Calculated properties

Task: estimate the G0W0 from HSE06 result for alpha-Li3N (single point on the r2SCAN geometry).
Answer: calculated direct band gap 2.89 eV

Q: What does r2SCAN+rVV10, corrected for spin-orbit coupling give for K3SmGa3B12S12I in P6322, no. 182?
A: The formation energy from the elements is -0.9 eV/atom.

Q: What does r2SCAN+D4 give for Cs2AgBiBr6 in Fm-3m, no. 225?
A: The volume is 36 Å3/atom.

Experimentally, Mg3(PO4)2 (P21/c) has a volume of 12.18 Å³/atom (diffraction).
Task: estimate the DFT (PBE) result for farringtonite Mg3(PO4)2 in P21/c.
Answer: volume 13 Å3/atom